[HSE06 hybrid DFT] In4CuO7 (C2/m): volume = 14 Å3/atom
[EAM (force field)] TiTaWCo (F-43m): volume = 16 Å3/atom
[r2SCAN+D3(BJ)] Mo3WSe8 (Cm): volume = 20 Å3/atom
[MACE-MPA-0 (machine-learned potential)] Mg2Zn3Te2O3 (P1): volume = 18 Å3/atom
[r2SCAN meta-GGA] La2NiSb (Pnma), +2% uniaxial strain along [001]: volume = 28 Å3/atom
[PET-OMat-S (machine-learned potential)] TiAl3-type Pd3In (I4/mmm): volume = 16 Å3/atom
[GGA-PBEsol] Cd5S3SeTe (R3m), at 4 GPa: volume = 21 Å3/atom
[GGA-PBEsol] Ti4FeAu3 (P4/mmm): volume = 15 Å3/atom
[SCAN] InAlN2 (P3m1): volume = 13 Å3/atom
[rev-vdW-DF2] FeWCl7 (P1): volume = 24 Å3/atom
[r2SCAN meta-GGA] Ta7V (Pmmm): volume = 18 Å3/atom
[GGA-PBEsol] Cu2ZnSiTe4 (Ama2): volume = 26 Å3/atom
[LDA+U] Sc3Sn (Pm-3m): volume = 21 Å3/atom
[SCAN] HfTe (P-6m2): volume = 23 Å3/atom
[PET-OMat-S (machine-learned potential)] tetragonal diplatinum silicide, -2% strain applied along the [110] axis: volume = 16 Å3/atom [lab value: unstrained Pt2Si (I4/mmm): volume = 15.49 Å³/atom (diffraction)]
[rev-vdW-DF2] SeOH2 (Pca2_1), external pressure of 6 GPa: volume = 10 Å3/atom
[GGA-PBEsol] Sr4N2HBr (R-3m): volume = 22 Å3/atom
[r2SCAN meta-GGA] MgFe2Pd9 (P4/mmm): volume = 15 Å3/atom
[GFN1-xTB (tight binding)] ReW3S4Se4 (Imm2) (remark: doubtful: it relaxed to a cell whose proportions differ from the given one's by over 8%): volume = 18 Å3/atom
[r2SCAN+SOC] W2B (ditungsten boride) (I4/mcm): volume = 12 Å3/atom [lab value: volume = 12.26 Å³/atom (diffraction)]
[PET-OMat-S (machine-learned potential)] PdCu2Cd2 (R-3m): volume = 16 Å3/atom
[GGA-PBEsol] MoCo3SiGe3 (P1), external pressure of 5 GPa: volume = 12 Å3/atom
[MACE-MPA-0 (machine-learned potential)] YZr8 (P6/mmm): volume = 24 Å3/atom
[EAM (force field)] Ag4Cu3Al (I4/mmm), +2.4% strain applied along the [001] axis: volume = 15 Å3/atom